compound & symmetry & system & theory & result & experiment \\
\hline
ordered La$_2$Sn$_{0.5}$Si$_{0.5}$Ge$_2$ & P4/m, No. 83 & - & DFT-r2SCAN & density 6.465 g/cm³; mean distance to the nearest neighbour 2.855 Å; lattice constant a 7.516 Å; lattice constant c 4.514 Å; mean distance from the Si site to its 4 nearest neighbours 2.937 Å & - \\
Pt$_3$Nb & Pmmn, No. 59 & (001) plane strained biaxially by +1% & DFT-r2SCAN & volume 15.8 Å³/atom & unstrained Pt3Nb (P21/m): volume 15.35 Å³/atom (diffraction) \\